{"formula": "tungsten mononitride (WN)", "sg": "Pnma", "xc": "r2SCAN", "length of lattice vector a [angstrom]": 5.731, "b-axis lattice constant [angstrom]": 2.853, "cell parameter along the c axis [angstrom]": 5.003, "crystal density [g/cm^3]": 16.06, "mean nearest-neighbor separation [angstrom]": 2.177, "smallest separation between any tungsten atom and another atom [angstrom]": 2.177, "measured": "WN (phase not stated): density 15940 kg/m³"}
{"formula": "C2N2O6S2", "sg": "C2/c", "case": "pressure: 6 GPa", "xc": "r2SCAN+D3(BJ)", "length of lattice vector a [angstrom]": 6.325, "b-axis lattice constant [angstrom]": 7.322, "cell parameter along the c axis [angstrom]": 10.92, "crystal density [g/cm^3]": 2.794, "mean nearest-neighbor separation [angstrom]": 1.347, "shortest C–X distance (X in the first shell) [angstrom]": 1.276}
{"formula": "Y2NbVO8", "sg": "I-4m2", "case": "(110) in-plane biaxial strain of +0.5%", "xc": "HSE06", "length of lattice vector a [angstrom]": 7.174, "cell parameter along the c axis [angstrom]": 6.493, "crystal density [g/cm^3]": 4.469, "mean nearest-neighbor separation [angstrom]": 1.855, "shortest Nb–X distance (X in the first shell) [angstrom]": 1.831, "longest Nb bond length in the first coordination shell [angstrom]": 1.831}
{"formula": "SrZnBiF", "sg": "P4/nmm", "xc": "r2SCAN", "length of lattice vector a [angstrom]": 4.369, "cell parameter along the c axis [angstrom]": 9.545, "crystal density [g/cm^3]": 6.946, "mean nearest-neighbor separation [angstrom]": 2.666, "shortest Sr–X distance (X in the first shell) [angstrom]": 2.530, "longest Sr bond length in the first coordination shell [angstrom]": 2.530}
{"formula": "C18H12CuS12", "sg": "P-1", "case": "(010) in-plane biaxial strain of +0.75%", "xc": "r2SCAN+D3(BJ)", "length of lattice vector a [angstrom]": 6.411, "b-axis lattice constant [angstrom]": 7.248, "cell parameter along the c axis [angstrom]": 12.12, "crystal density [g/cm^3]": 2.077, "mean nearest-neighbor separation [angstrom]": 1.373, "shortest S–X distance (X in the first shell) [angstrom]": 1.708}
{"formula": "VCu3", "sg": "P63/mmc", "xc": "r2SCAN", "length of lattice vector a [angstrom]": 5.256, "cell parameter along the c axis [angstrom]": 4.174, "crystal density [g/cm^3]": 8.033, "mean nearest-neighbor separation [angstrom]": 2.572}
{"formula": "Ag2B2SSe3", "sg": "C2", "case": "ordered C2 structure with 50% unlike-atom pairs", "xc": "HSE06", "length of lattice vector a [angstrom]": 10.38, "b-axis lattice constant [angstrom]": 5.791, "cell parameter along the c axis [angstrom]": 5.629, "crystal density [g/cm^3]": 5.769, "mean nearest-neighbor separation [angstrom]": 2.147}
{"formula": "MnFePdNi", "sg": "Pmmm", "case": "pressure: 3 GPa", "xc": "PBEsol", "length of lattice vector a [angstrom]": 3.616, "b-axis lattice constant [angstrom]": 3.626, "cell parameter along the c axis [angstrom]": 3.654, "crystal density [g/cm^3]": 9.561, "mean nearest-neighbor separation [angstrom]": 2.560, "average Pd-site bond length (12 nearest neighbors) [angstrom]": 2.568}
{"formula": "Sc2MnRh3", "sg": "Cmmm", "xc": "PBEsol", "length of lattice vector a [angstrom]": 4.359, "b-axis lattice constant [angstrom]": 13.14, "cell parameter along the c axis [angstrom]": 3.189, "crystal density [g/cm^3]": 8.248, "mean nearest-neighbor separation [angstrom]": 2.668}
{"formula": "weberite-type La3TaO7", "xc": "r2SCAN", "length of lattice vector a [angstrom]": 11.19, "b-axis lattice constant [angstrom]": 7.577, "cell parameter along the c axis [angstrom]": 7.776, "crystal density [g/cm^3]": 7.149, "mean nearest-neighbor separation [angstrom]": 2.161}
{"formula": "C14H14B2N2O12Pt", "sg": "P-1", "xc": "r2SCAN+D3(BJ)", "remark": "doubtful: two programs disagree under rVV10", "length of lattice vector a [angstrom]": 3.597}
{"formula": "Ag2GeS3", "sg": "Cmc21", "case": "(100) in-plane biaxial strain of +2.4%", "xc": "HSE06", "length of lattice vector a [angstrom]": 11.62, "b-axis lattice constant [angstrom]": 7.226, "cell parameter along the c axis [angstrom]": 6.594, "crystal density [g/cm^3]": 4.611, "mean nearest-neighbor separation [angstrom]": 2.321, "shortest Ge–X distance (X in the first shell) [angstrom]": 2.174, "measured": "Ag2GeS3 (Cmc21): a = 11.79, b = 7.075, c = 6.342 Å (powder XRD refinement, on the paper's own axes); unstrained Ag2GeS3 (orthorhombic, Cmc21): density 4.82 g/cm³ (experimental)"}
{"formula": "Sc2OS2", "sg": "P4/nmm", "xc": "r2SCAN", "length of lattice vector a [angstrom]": 3.630, "cell parameter along the c axis [angstrom]": 13.10, "crystal density [g/cm^3]": 3.270, "mean nearest-neighbor separation [angstrom]": 2.292, "shortest S–X distance (X in the first shell) [angstrom]": 2.345, "longest S bond length in the first coordination shell [angstrom]": 2.825}
{"formula": "TiAl2", "sg": "Cmmm", "xc": "r2SCAN", "length of lattice vector a [angstrom]": 3.914, "b-axis lattice constant [angstrom]": 12.08, "cell parameter along the c axis [angstrom]": 3.990, "crystal density [g/cm^3]": 3.587, "mean nearest-neighbor separation [angstrom]": 2.720, "shortest Al–X distance (X in the first shell) [angstrom]": 2.708, "measured": "a = 3.959, b = 12.094, c = 4.032 Å (diffraction, on the paper's own axes); TiAl2 (I41/amd): density 3.512 g/cm³ (X-ray density)"}
{"formula": "Mg3Pt2Ga4", "sg": "C2/m", "xc": "r2SCAN", "length of lattice vector a [angstrom]": 9.738, "b-axis lattice constant [angstrom]": 4.325, "cell parameter along the c axis [angstrom]": 8.201, "crystal density [g/cm^3]": 8.184, "mean nearest-neighbor separation [angstrom]": 2.602, "β (conventional cell) [deg]": 119.4}
{"formula": "TaTi3P4", "sg": "C2", "case": "at 12 GPa", "xc": "r2SCAN", "length of lattice vector a [angstrom]": 4.590, "b-axis lattice constant [angstrom]": 11.09, "cell parameter along the c axis [angstrom]": 4.588, "crystal density [g/cm^3]": 6.378, "mean nearest-neighbor separation [angstrom]": 2.443, "shortest P–X distance (X in the first shell) [angstrom]": 2.438}